Calculated properties

Compound & Symmetry & experiment & Functional & B$_{0}$ [GPa] \\
\hline
Y2Mn2Ga2B & C2/m & - & DFT (r2SCAN) & 117 \\
Mg$_{5}$Sc$_{3}$ & I4/mmm, No. 139 & - & MACE-MPA-0 (machine-learned potential) & 48 \\
Hf$_{4}$Zn$_{2}$In$_{5}$ & P2/m, No. 10 & - & PET-OMat-S (machine-learned potential) & 91 \\
Sn2Ge3Se4Te & Cm & - & DFT (PBEsol) & 43 \\
Hg$_{4}$SeS$_{3}$ & Pm, No. 6 & - & r2SCAN+D3(BJ) & 24 \\
HfTiS$_{4}$ & C2/m, No. 12 & - & PET-MAD-S 1.6+D3(BJ) (machine-learned potential) & 42 \\
Hf4ZnInC2 & P-6m2 & - & DFT (PBEsol) & 135 \\
Al4N3P & P3m1 & - & PET-MAD-S 1.6 (machine-learned potential) & 153 \\
MnFe$_{4}$Ni$_{2}$Ga & Amm2, No. 38 & - & PET-OMat-S (machine-learned potential) & 179 \\
antifluorite Mg$_{2}$Ge & - & bulk modulus = 54.6 GPa (single crystal, from measured single-crystal elastic constants) & PET-OMat-S (machine-learned potential) & 51 \\
Cs$_{2}$AgAuTe$_{2}$ & P$\bar{6}$m2, No. 187 & - & PET-MAD-S 1.6 (machine-learned potential) & 25 \\
Hf$_{3}$Mn$_{2}$Fe & P4/mmm, No. 123 & - & DFT (PBEsol) & 174 \\
Mo$_{4}$S$_{5}$Se$_{2}$Te & Pm, No. 6 & - & rVV10 & 50 \\
SrCu$_{2}$Sn & R$\bar{3}$m, No. 166 & - & DFT (PBEsol) & 56 \\
VPd12 & Im-3 & - & DFT (PBEsol) & 190 \\
TiPtCu$_{4}$ & F$\bar{4}$3m, No. 216 & - & PET-MAD-S 1.6 (machine-learned potential) & 159 \\
PbSbO$_{2}$I & P2$_{1}$/m, No. 11 & - & DFT (r2SCAN) & 26 \\
Ba$_{3}$MgO & Pm$\bar{3}$m, No. 221 & - & DFT (PBEsol) & 29 \\
HfZr$_{2}$TiN$_{4}$ & C2/m, No. 12 & - & DFT (PBEsol) & 273 \\
HfZr2MoC4 & R3m & - & MACE-MPA-0 (machine-learned potential) & 291 \\
ScPoBr & Pmmn, No. 59 & - & PET-MAD-S 1.6+D3(BJ) (machine-learned potential) & 23 \\
CuAu$_{5}$Sn$_{4}$ & I4, No. 79 & - & PET-MAD-S 1.6 (machine-learned potential) & 82 \\
CuTiGe & P6$_{3}$mc, No. 186 & - & DFT (PBEsol) & 145 \\
CaPdAs2 & Cmcm & - & DFT (PBEsol) & 82 \\